formula & space group & system & functional & remark & result & experiment \\
\hline
rock-salt TlCl & Fm-3m & - & WC & - & atomic volume 31.2 Å³ per atom & TlCl (Pm-3m): volume = 29.68 Å³/atom (diffraction) \\
ZnSe & P6₃/mmc & - & PBE+D3(BJ) & - & ρ_calc 6.450 g cm⁻³; average nearest-neighbor distance ⟨d_NN⟩ 2.649 Å; length of lattice vector a 3.757 Å; lattice parameter c 6.079 Å; minimum Zn–neighbor distance d_min 2.649 Å & ZnSe (zincblende, F-43m): density = 5.262 g/cm³ \\
rock-salt InN & Fm-3m & on the lattice of ZrN & CHGNet 0.3.0 (machine-learned potential) & - & bulk modulus K 220 GPa & InN (rock-salt, Fm-3m): bulk modulus = 163 GPa (high-pressure phase, zero-pressure value, energy-dispersive XRD) \\
Au & - & - & PBE & doubtful & average nearest-neighbor distance ⟨d_NN⟩ 2.938 Å; average Au-site bond length (12 nearest neighbors) 2.938 Å & - \\